Calculated properties

Within PBEsol, the CaBGeP(100) surface (space group P4/nmm) (6.0 Å film) (remark: doubtful) is found to have an electronic density of states near the Fermi level (within about 0.2 eV) of 0.545 states/eV per atom.

the zinc-blende Si0.5Sn0.5(110) surface (8.6 Å film, hydrogen-capped) was studied in HSE06@PBE, where its calculated bandgap energy equals 1.76 eV.

A sheet of PtP2SnSe6 (space group C2) (1 layer) was studied in LDA, where its calculated lowest direct bandgap equals 0.948 eV.

Within PBEsol, the Ru-Co-Al compound RuCoAl4 (space group R-3m) is found to have a unit-cell parameter a of 4.035 Å and a lattice constant c of 19.83 Å.

Within PBE, ordered Ga0.5Al0.5P0.5Sb0.5 (space group R3m) is found to have a Debye temperature derived from elastic moduli of 337.9 K.

Within PBEsol, a (10-10) slab of molybdenum mononitride (MoN) (space group P6_3/mmc) (7.4 Å film) is found to have a surface energy of 2.37 J/m^2.

the Ruddlesden-Popper rubidium tetrachlorocadmate(100) surface (7.8 Å film) was studied in PBEsol, where its surface energy equals 0.18 J/m^2.

Within PBE+D3(BJ), the neutral point defect W_Nb in NbWS2Se2 (space group P-6m2) (24-atom cell) is found to have an average outward displacement of the defect's nearest neighbors of -0.037 Å and a max. displacement of host atoms of 0.068 Å.

AgCu2Al3 (space group P2/m) was studied in PBEsol, where its unit-cell parameter a equals 4.473 Å, its lattice constant b equals 2.822 Å and its lattice constant c equals 6.757 Å.

Within EAM (force field), a (111) slab of W-Ni compound W3Ni (space group Pm-3m) (11.2 Å film) is found to have a surface energy of 2.08 J/m^2.

Within LDA, the point defect Br_I (site 1 of 2) in beta-bismuth monoiodide (space group C2/m) (1 in 12) (remark: doubtful: it includes the strain energy of another functional's geometry) is found to have a substitution energy of -0.22 eV.

the NaCl-type chromium monotelluride(001) surface (17.2 Å film) was studied in PBE, where its average nearest-neighbour interatomic distance equals 2.825 Å, its vertical distance between the film's topmost and bottommost nuclei equals 14.45 Å and its smallest interatomic separation equals 2.803 Å.

The (0001) surface of rhombohedral Sb (space group R-3m) (18.4 Å film) was studied in LDA, where its electronic density of states near the Fermi level (within about 0.2 eV) equals 0.122 states/eV per atom.

Within PBE+D3, the point defect N_O in α-quartz germania (space group P3_121) (1 in 18) is found to have a total magnetic moment per cell of 1 μB and a maximum local spin moment of 0.780 μB.

The point defect Sb_S in a sheet of B6C3SeS2 (1 in 6) was studied in PBEsol (remark: doubtful), where its electron work function equals 4.09 eV.

Zn2HfGeO6 (space group R3) was studied in PBEsol, where its m_h* (harmonic average over directions) equals 3.441 m_0, its Hill-averaged shear modulus G_H equals 94.95 GPa, its E_VRH equals 247.9 GPa, its highest zone-center phonon frequency of the computed cell equals 750.9 cm⁻¹, its ΔH_mix relative to ZnHfO3 (R3c) and ZnGeO3 (R3c) equals -7.609 meV per atom and its polycrystalline Poisson's ratio ν (Hill average) equals 0.305.

the Cd2PCl(11-20) surface (space group R3m) (6.5 Å film) was studied in r²SCAN+D4, where its VBM depth below vacuum equals 5.55 eV.

BaCaF4 (space group R-3m) was studied in HSE06@PBE, where its calculated lowest direct bandgap equals 8.605 eV.

Within PBE+D3(BJ), the neutral point defect Mg_Zn (site 2 of 2) in ordered Mg0.125Cd0.375Zn0.5O (space group P3m1) (32-atom cell) is found to have a calculated widest band gap in the vicinity of the Fermi level of 0.580 eV and a calculated electronic gap between occupied and empty levels of 0.580 eV.

Experimentally, AlSb (F-43m) has a longitudinal speed of sound of 4.91 km/s, a transverse speed of sound of 2.84 km/s and a Debye temperature of 292 K (referred to 0 K). Within PBE+D4, aluminum antimonide (AlSb) is found to have a polycrystalline longitudinal elastic wave velocity v_l of 4.717 km/s, an aggregate shear-wave velocity V_S of 2.669 km/s and a Debye temperature derived from elastic moduli of 286.9 K.

A 2D form of B2S2Te (space group P-3m1) (1 layer) was studied in PBE+D3(BJ) (remark: doubtful: differences from other cells or methods may come from unequal k-meshes, smearings or other settings), where its electronic density of states near the Fermi level (within about 0.2 eV) equals 0.327 states/eV per atom.

Within LDA, the neutral point defect Li_i in 2H-molybdenum diselenide (space group P6_3/mmc) (24-atom cell, Mo-rich) (remark: doubtful: it includes the strain energy of another functional's geometry) is found to have a ΔE_f of -0.38 eV.

the BSbO4(110) surface (space group I4_1/amd) (4.4 Å film) was studied in PBEsol, where its VBM depth below vacuum equals 8.03 eV.

Within PBE, the ordered Sn0.25Si0.75(010) surface (space group Fmm2) (9.6 Å film, hydrogen-capped) is found to have a calculated bandgap energy of 0.75 eV.

Within PBE+D3(BJ), the neutral point defect Vac_Ga in gallium(III) phosphide (GaP) (32-atom cell, P-rich) (remark: doubtful: it includes the strain energy of another functional's geometry) is found to have a ΔE_f of 3.73 eV.

Within SevenNet-0 (machine-learned potential), MoO3 (space group P4/nmm) is found to have a bulk modulus of 85 GPa.

Within PBE, the neutral point defect Vac_Pt in PtPdTe4 (platinum palladium telluride) (space group P2_1/c) (24-atom cell, from the pure elements) (remark: doubtful: it includes the strain energy of another functional's geometry) is found to have a ΔE_f of 0.88 eV.

A (100) film of Au3In (about 7 Å thick, with Cd for the outermost Au) was studied in PBE (remark: doubtful), where its electronic density of states near the Fermi level (within about 0.2 eV) equals 0.260 states/eV per atom.

Measurements on Ba3Zn3P2TeO14 (P321) find a volume of 14.28 Å³/atom (293 K, diffraction). Within PBE, langasite-type Ba3Zn3P2TeO14 is found to have a cell volume per atom of 15.0 Å³/atom.

the Ag-Cu-In compound AgCuIn4 (space group I422) was studied in PBE, where its cell volume per atom equals 21.7 Å³/atom.

Within PBE+D3(BJ), SbI3F8 (space group P-1) (remark: doubtful) is found to have a m_h* (harmonic average over directions) of 3.708 m_0.

The point defect Ga_Cu in CuSnO2 (copper tin oxide) (space group P4mm) (12.5% Ga) was studied in rev-vdW-DF2, where its electronic density of states near the Fermi level (within about 0.4 eV) equals 0.262 states/eV per atom.